NiCoRuV [Pmmm, #47], point defect Co_Ru^0, 32-atom cell | r2SCAN meta-GGA (remark: doubtful) | electronic density of states near the Fermi level (within about 0.4 eV): 0.631 states/eV per atom | spin polarization ratio near the Fermi energy: -40.32 % | total magnetic moment per cell: 11.71 μ_B | largest single-site spin moment (m_max): 1.656 μ_B
MoTa3S7Se [R3m, #160], point defect N_i^0, 36-atom cell | rVV10 | electronic density of states near the Fermi level (within about 0.4 eV): 0.394 states/eV per atom
NiCoLaAs2 [Cmme, #67], point defect Ga_As (4-fold site), 1 in 12 | GGA-PBEsol | electronic density of states near the Fermi level (within about 0.4 eV): 0.683 states/eV per atom
D019 InTi3, point defect Cd_Ti, 1 in 18 | HSE06 hybrid DFT | electronic density of states near the Fermi level (within about 0.4 eV): 0.692 states/eV per atom
Au2Nb3 [I4/mmm, #139], point defect Mn_Au, 1 in 10 | r2SCAN meta-GGA | electronic density of states near the Fermi level (within about 0.4 eV): 0.650 states/eV per atom | spin polarization ratio near the Fermi energy: -5.96 % | total magnetic moment per cell: 4.276 μ_B | largest single-site spin moment (m_max): 4.100 μ_B
θ-MnN [I4/mmm, #139] | r2SCAN meta-GGA | electronic density of states near the Fermi level (within about 0.4 eV): 0.305 states/eV per atom | largest single-site spin moment (m_max): 3.471 μ_B [experimental value: MnN (theta-MnN, tetragonally distorted NaCl type, I4/mmm): ordered moment = 3.3 μB (for Mn, 300 K, neutron powder diffraction)]
La3MgBa3Se8 [R-3m, #166] | vdW-DF-cx | electronic density of states near the Fermi level (within about 0.4 eV): 0.252 states/eV per atom
TiNbCSn [P-3m1, #164] | DFT-LDA | electronic density of states near the Fermi level (within about 0.4 eV): 0.517 states/eV per atom
TaMo2ReSe8 [Pmm2] | rVV10 | electronic density of states near the Fermi level (within about 0.4 eV): 0.470 states/eV per atom | spin polarization ratio near the Fermi energy: 2.34 % | largest single-site spin moment (m_max): 0.139 μ_B
ScZrSnC [P-3m1], neutral Sn vacancy, 32-atom cell | DFT-LDA | electronic density of states near the Fermi level (within about 0.4 eV): 0.427 states/eV per atom
InNbHf [I4mm, #107], point defect V_In^0, 27-atom cell | r2SCAN+D3(BJ) | electronic density of states near the Fermi level (within about 0.4 eV): 0.788 states/eV per atom
GaNb6Ti [Amm2, #38], point defect Hf_Ti, 1 in 4 | HSE06 hybrid DFT | electronic density of states near the Fermi level (within about 0.4 eV): 0.811 states/eV per atom
Co2NiS4 [I4_1/amd, #141], point defect Ga_Ni, 1 in 4 | GGA-PBEsol | electronic density of states near the Fermi level (within about 0.4 eV): 0.501 states/eV per atom
5H-AlCaSi, point defect Ti_Ca (site 3 of 3), 1 in 15 | GGA-PBEsol | electronic density of states near the Fermi level (within about 0.4 eV): 0.342 states/eV per atom
Ga2RhSc3 [P4/mmm, #123], point defect Sc_Rh^0, 24-atom cell | r2SCAN+SOC | electronic density of states near the Fermi level (within about 0.4 eV): 0.612 states/eV per atom
SrFeRhAs2 [I-4m2] | GGA-PBEsol | electronic density of states near the Fermi level (within about 0.4 eV): 0.545 states/eV per atom
Ni2PdSc3 [P4/mmm, #123] | GGA-PBEsol | electronic density of states near the Fermi level (within about 0.4 eV): 0.679 states/eV per atom
Ni3CoSc4 [P4/mmm, #123], point defect Al_Ni (site 2 of 2), 1 in 12 | MS-B86bl | electronic density of states near the Fermi level (within about 0.4 eV): 0.607 states/eV per atom | spin polarization ratio near the Fermi energy: 2.39 % | largest single-site spin moment (m_max): 1.067 μ_B
Po [R-3m, #166] | TM | electronic density of states near the Fermi level (within about 0.4 eV): 0.610 states/eV per atom
BiSc2O [P4/nmm, #129], point defect O_i^0, 32-atom cell | r2SCAN+D3(BJ)-ATM | electronic density of states near the Fermi level (within about 0.4 eV): 0.380 states/eV per atom
AgAu4Pt [Cmc2_1, #36] | GGA-PBEsol | electronic density of states near the Fermi level (within about 0.4 eV): 0.351 states/eV per atom | polycrystalline shear modulus in the Voigt-Reuss-Hill approximation: 37.07 GPa | E_VRH: 104.1 GPa | ν_H: 0.404 | isotropic aggregate V_P: 3.551 km/s | S-wave velocity of the polycrystalline material: 1.426 km/s
Zr4I8Br3Cl [Cm] | rev-vdW-DF2 | electronic density of states near the Fermi level (within about 0.4 eV): 0.603 states/eV per atom | formation energy referenced to the Amm2 phases of ZrI2Cl and ZrI2Br: 0.169 meV/atom
FeYGe2 [R-3m, #166], point defect Ge_Fe^0, 32-atom cell | GGA-PBEsol (remark: not the ground state; doubtful) | electronic density of states near the Fermi level (within about 0.4 eV): 0.652 states/eV per atom | spin polarization ratio near the Fermi energy: -6.90 % | total magnetic moment per cell: 1.687 μ_B | largest single-site spin moment (m_max): 0.886 μ_B
GaCo3Sc4 [P4/mmm, #123], point defect Pb_Ga, 1 in 4 | r2SCAN meta-GGA | electronic density of states near the Fermi level (within about 0.4 eV): 0.395 states/eV per atom | spin polarization ratio near the Fermi energy: 11.87 % | total magnetic moment per cell: 5.52 μ_B | largest single-site spin moment (m_max): 1.355 μ_B